Simulation summary

| Compound | Space group | System | Theory | Remark | Result | measured |
|---|---|---|---|---|---|---|
| Ni2Ba3O6 | I4/mmm | - | DFT (r2SCAN) | - | electronic DOS in a window of about ±0.4 eV centered on the Fermi energy 0.541 states/eV per atom; spin polarization near the Fermi level 26.71 %; maximum local spin moment 0.962 μ_B | - |
| V2NiCoSb4 | P-3m1 | - | DFT (r2SCAN) | - | atomic volume 18.2 A^3/atom | - |
| Ta2TiGeC4 | R3m | - | DFT-PBEsol | - | atomic volume 10.7 A^3/atom | - |
| InB3N2P2 | Pmm2 | (010) in-plane biaxial strain of +3% | GW (G₀W₀@HSE06) | - | calculated Eg^dir 0.899 eV; median optical transition energy E_med 2.865 eV | - |
| MoTa4 | I4/m | - | optB86b-vdW | - | calculated VBM–CBM gap 0.00 eV | - |
| WCu3 | Fm-3m | - | rSCAN | - | calculated VBM–CBM gap 0.00 eV | - |
| Zr3Hf3S2Se10 | Cm | - | r²SCAN+D3(BJ) | - | E_form -1.62 eV/atom | - |
| TiSi | Cmmm | +0.5% uniaxial deformation along [001] | DFT (r2SCAN) | - | largest Si–ligand distance in the first coordination shell 2.813 Å; mean ε_trans -0.170 % | - |
| MgCs2I4 | P21/m | - | PET-MAD-S 1.6+D3(BJ) (machine-learned potential) | - | atomic volume 46.9 A^3/atom | - |
| FeAcLiH6 | P3m1 | - | hybrid DFT (HSE06) | - | lattice parameter a 4.785 Å; lattice parameter c 4.472 Å; calculated density 5.541 g/cm^3; ⟨dNN⟩ 1.746 Å; minimum first-shell distance around Li 1.971 Å; largest Li–ligand distance in the first coordination shell 1.971 Å | - |
| ordered Ba0.75Ca0.25S | Pmma | - | DFT (r2SCAN) | - | E_form -2.37 eV/atom | - |
| Cu4HfSc5 | P4/mmm | - | r²SCAN+rVV10 | - | atomic volume 18.0 A^3/atom | - |
| InScNa2Cl6 | R3 | [1-100] axis strained by +2.25%, remaining dimensions unchanged | HSEsol | - | calculated VBM–CBM gap 3.72 eV | - |
| MgMn8Ta3 | P3m1 | - | DFT (r2SCAN) | - | electronic DOS in a window of about ±0.4 eV centered on the Fermi energy 0.856 states/eV per atom; spin polarization near the Fermi level 24.04 %; maximum local spin moment 1.961 μ_B | - |
| Al4ZrGeS10 | Amm2 | - | LAK | doubtful: it includes the strain energy of another functional's geometry | E_form -0.99 eV/atom | - |
| SnAuYS3 | Cmcm | (001) in-plane biaxial strain of +1.5% | DFT-PBEsol | - | atomic volume 24.0 A^3/atom | - |
| HfCaO3 | P63/mmc | - | DFT-PBEsol | - | atomic volume 13.9 A^3/atom | - |
| RbNaPb2Bi2 | P3m1 | - | DFT-PBEsol | - | Voigt–Reuss–Hill shear modulus 9.19 GPa; Hill-averaged Young's modulus 23.88 GPa; C11 35.24 GPa; C12 17.69 GPa; C13 14.25 GPa; C33 22.08 GPa | - |
| Zn7Mn6 | R-3m | - | hybrid DFT (HSE06) | not the ground state | atomic volume 15.9 A^3/atom | - |
| C14H10N4O4 | P-1 | - | rVV10 | - | atomic volume 10.2 A^3/atom | volume = 10.53 Å³/atom (298 K, diffraction) |
| Hf5Mg | P-62m | - | hybrid DFT (HSE06) | - | electronic DOS in a window of about ±0.2 eV centered on the Fermi energy 0.524 states/eV per atom | - |
| C22H15I2O6P | P1 | - | HSE06+D3(BJ) | - | calculated VBM–CBM gap 3.68 eV | - |
| Al2Ga2PSb3 | P1 | 42% unlike-species pairs, P1 ordering | DFT-PBEsol | - | E_form -0.17 eV/atom | - |
| wolframite-type TaScO4 | P2/c | [010] axis strained by +2.4%, remaining dimensions unchanged | DFT (r2SCAN) | doubtful | effective mass of electrons 1.60 mₑ | - |
| PtNb2W | Amm2 | in the unit cell of WMo2Pt | DFT (LDA) | doubtful: a control may not isolate what it is meant to, or may not be quite as described | electronic DOS in a window of about ±0.2 eV centered on the Fermi energy 0.893 states/eV per atom | - |
| K2RbCsCl4 | P2/m | - | PET-MAD-S 1.6 (machine-learned potential) | - | softest optical mode frequency at q = 0 (negative if unstable) 43.95 cm^-1 | - |
| Pd5Ag2Bi | I4/mmm | - | DFT-PBEsol | - | electronic DOS in a window of about ±0.2 eV centered on the Fermi energy 0.480 states/eV per atom | - |
| CaIrO3-type MgGeO3 | - | +1% equibiaxial strain in (001), other strain components zero | hybrid DFT (HSE06) | - | calculated Eg^dir 4.506 eV | unstrained MgGeO3 (Pbca): optical gap = 5.68 eV (polycrystal, 295 K, diffuse reflectance) |
| FeRu2Nb | P4/mmm | - | rVV10 | - | magnetocrystalline anisotropy energy density (positive for an easy axis) -0.946 MJ/m³; μ_orb of the most magnetic element 0.081 μ_B; polycrystalline Poisson's ratio ν (Hill average) 0.323; longitudinal wave speed cL in a polycrystal 5.841 km/s; transverse elastic wave velocity in the polycrystal 2.988 km/s; elastic-constant Debye temperature TD 404.2 K | - |
| Sn2CdNa6 | C2/m | -3% equibiaxial strain in (100), other strain components zero | DFT-PBEsol | - | calculated VBM–CBM gap 0.00 eV | - |
| AlAu3Mn | P21/m | - | hybrid DFT (HSE06) | - | magnetization M 0.89 μB/atom | - |
| AlCu3Ru | I4mm | in the unit cell of CoCu3Al | DFT-PBEsol | - | electronic DOS in a window of about ±0.2 eV centered on the Fermi energy 0.687 states/eV per atom | - |